HSE run on SnMoSe4 in Cm, monoclinic finished: DOS near EF (about ±0.2 eV) = 0.322 states/eV per atom
HSEsol run on ScGe in Cmcm, orthorhombic finished: computed band gap = 0.00 eV
rVV10 run on P2Te2S in R-3m finished: computed band gap = 0.39 eV
GFN1-xTB (tight binding) run on Si2CGe in Pmn2_1, orthorhombic, uniaxial [010] strain of +2.4%, laterally clamped finished: DOS near EF (about ±0.2 eV) = 0.091 states/eV per atom, strain energy per atom = 6.898 meV/atom, stress along the uniaxial loading direction (positive for tension) = 5.431 GPa
PET-OMat-S (machine-learned potential) run on NiCuP2 in P-3m1, trigonal finished: K0 = 125 GPa
HISS+SOC run on CaZn3Ga in I4mm, tetragonal finished: computed band gap = 0.00 eV
MACE-MPA-0 (machine-learned potential) run on Pt2AuZn3 in P4/mmm, at 1.5 GPa (remark: without LO-TO splitting) finished: maximum zone-center phonon frequency (no LO-TO splitting) = 185 1/cm
vdW-DF run on Pb3HgS4 in P4/mmm finished: mean atomic volume = 27.7 Å3/atom
PET-OMat-S (machine-learned potential) run on Li3VSe4 in P-43m, cubic finished: polycrystalline longitudinal elastic wave velocity vl = 2.381 km s⁻¹, aggregate shear-wave velocity VS = 1.253 km s⁻¹, Debye temperature from elastic constants = 134.3 K
DD-RSH-CAM run on ScTlSe2 in P6_3/mmc, hexagonal finished: computed band gap = 1.22 eV
PET-OMAD-S (machine-learned potential) run on Pd4Te7Se in P3m1, trigonal finished: Voigt–Reuss–Hill shear modulus = 26.86 GPa, Young's modulus (Voigt–Reuss–Hill average) = 71.63 GPa, maximum zone-centre phonon frequency ω_max of the modelled cell = 184.7 1/cm, energy of mixing ΔE_mix (reference states: PdTe2 and PdSe2, both in space group P-3m1) = 4.849 meV/atom, Poisson's ratio (Voigt–Reuss–Hill average) = 0.333, polycrystalline longitudinal elastic wave velocity vl = 3.589 km s⁻¹
r²SCAN+D3(BJ)+SOC run on 1T-HfSe2 in P-3m1, trigonal, -1.2% biaxial strain parallel to (0001) finished: computed lowest direct bandgap = 1.465 eV; vs measured: unstrained HfSe2 (1T, P-3m1): smallest direct gap = 2.02 eV (reflectivity)
LDA run on In3AlP2As2 in P3m1, -4.5% uniaxial strain along [1-100] (remark: doubtful: the gap is so narrow that the bands may be crossed or inverted) finished: computed band gap = 0.09 eV
HSE run on Hf2Zr2O in P4/mmm, tetragonal finished: K0 = 137 GPa
LDA run on GeSi6C in P3m1, trigonal finished: DOS near EF (about ±0.2 eV) = 0.108 states/eV per atom
GGA-PBEsol run on trigonal BaSi2 in P-3m1, at 4 GPa finished: bulk resistivity at room temperature = 24.1 μΩ-cm